CuAu-ordered CuInS2 in P-4m2, -0.5% biaxial strain in the (001) plane / PBEsol / mean atomic volume 21 Å³/atom [experiment: unstrained CuInS2 (I-42d): volume 21.20 Å³/atom (diffraction)]
Mg4PdAu3Al2 in C2 / MACE-MPA-0 (machine-learned potential) / mean atomic volume 19 Å³/atom
C₄MoVW₂ in R3m, rhombohedral / LDA / average DOS within approximately ±0.2 eV of the Fermi level 0.566 states/eV per atom
BrCsF₂ in R-3m, rhombohedral / vdW-DF-C09 / calculated band gap 2.7 eV